Simulation summary

| Compound | Symmetry | Case | Theory | Remark | Result | expt. |
|---|---|---|---|---|---|---|
| MgZn2O3 | R3 | at 5 GPa | HSE06@PBE | - | calculated smallest direct gap 3.424 eV | MgZn2O3 (alloy, P63mc): band gap 3.99 eV (film, optical transmission) |
| HfZrS4 | - | sheet, +3.6% uniaxial strain along a shortest lattice vector, other dimensions held | r2SCAN | - | ionization energy 6.80 eV | - |
| Na2PdC2 | P-3m1 | +2% biaxial strain in the (0001) plane, other dimensions held | PBEsol | - | lowest optical phonon at the zone centre (negative if imaginary) 82.31 cm⁻¹ | - |
| InSc6YN8 | C2/m, monoclinic | +2.4% [001] uniaxial strain | PBE | - | longest distance from N to its first shell of neighbours 2.407 Å; mean transverse strain -0.587 % | - |
| ordered Al0.4Sc0.6N | C2/m, monoclinic | - | PBEsol | - | energy of formation -1.70 eV/atom | - |
| SnMo3S8 | Pmm2, orthorhombic | (010) biaxial strain, ε = -1.2% | GFN1-xTB (tight binding) | doubtful: it relaxed to a cell whose proportions differ from the given one's by over 8% | volume 17.7 Å³/atom | - |
| AlB2-type zirconium diboride | - | - | LDA | - | energy of formation -1.09 eV/atom | formation enthalpy -326.6 kJ/mol (AlB2 type (C32)) |
| β-gallium oxide | - | (001) biaxial strain, ε = +1.5% | GFN1-xTB (tight binding) | - | volume 11.4 Å³/atom | unstrained Ga2O3 (C2/m): volume 10.44 Å³/atom (273 K, diffraction) |
| niobium oxide arsenate (NbAsO5) | P4/nmm, tetragonal | - | r2SCAN | - | calculated band gap 3.85 eV | - |
| 8H-SiC | P63mc | -1.5% uniaxial strain along [0001] | HSE06+D4 | - | calculated band gap 2.58 eV | unstrained SiC (8H, P63mc): band gap 2.86 eV (indirect, exciton gap) |
| BaSrZr2O6 | Cmcm | +1.6% biaxial strain in the (001) plane | HSE06@PBE | - | calculated band gap 5.22 eV | - |
| Zr11VO24 | Pmm2 | +3% biaxial strain in the (001) plane | PBE | - | net moment 0.03 μB/atom | - |
| ordered In0.5Al0.5N | I-42d, tetragonal | - | HSE06@PBE | - | calculated smallest direct gap 2.493 eV | In0.5Al0.5N (alloy, wurtzite, P63mc): optical gap 2.56 eV (film, sputtered on sapphire, degenerate n-type 10^20-10^21 cm-3, Burstein-Moss shifted) |
| WVC2 | Pmm2, orthorhombic | cell parameters taken from TaWC2 | AM05 | - | density of states within about 0.2 eV of the Fermi level 0.856 states/eV per atom; mean Fermi velocity 2.599 10⁵ m/s | - |
| Fe3Co3Ni4 | P4mm | - | MACE-MPA-0 (machine-learned potential) | - | energy of formation -0.02 eV/atom | - |
| ordered Cd0.2Zn0.8Se | R3m, rhombohedral | (0001) biaxial strain, ε = -1.5% | MACE-MPA-0 (machine-learned potential) | - | energy relative to the unstrained cell 3.780 meV/atom; mean in-plane stress, positive in tension -1.655 GPa | - |
| TaNbSb2 | Imm2 | +1.6% biaxial strain in the (100) plane, other dimensions held | PBEsol | - | mean distance to the nearest neighbour 2.796 Å; shortest distance from Nb to its first shell of neighbours 2.791 Å; longest distance from Nb to its first shell of neighbours 2.806 Å | - |
| AgCo | P-6m2, hexagonal | - | PBE | doubtful | net moment 0.85 μB/atom | - |
| Cs | Im-3m | - | rev-vdW-DF2 | - | density of states within about 0.2 eV of the Fermi level 1.266 states/eV per atom; mean Fermi velocity 5.272 10⁵ m/s | - |
| Mn3PtZn4 | Cmmm | - | PBEsol | - | density 9.767 g/cm³; mean distance to the nearest neighbour 2.607 Å; lattice constant a 7.222 Å; lattice constant b 7.740 Å; lattice constant c 3.780 Å; mean distance from the Pt site to its 12 nearest neighbours 2.668 Å | - |
| GaIn2ScO6 | R3, rhombohedral | uniaxial [11-20] strain of -2.4%, laterally clamped | HSE06 | - | calculated band gap 4.43 eV | - |
| Hf2CoLiF11 | C2/m, monoclinic | - | PBE+U | - | largest spin moment on one atom 2.820 μB | - |
| NbHfB4 | P6/mmm, hexagonal | - | r2SCAN | - | volume 9.5 Å³/atom | - |
| CdYNaN2 | P-4m2, tetragonal | - | PET-MAD-S 1.6 (machine-learned potential) | - | lowest optical phonon at the zone centre (negative if imaginary) -25.82 cm⁻¹ | - |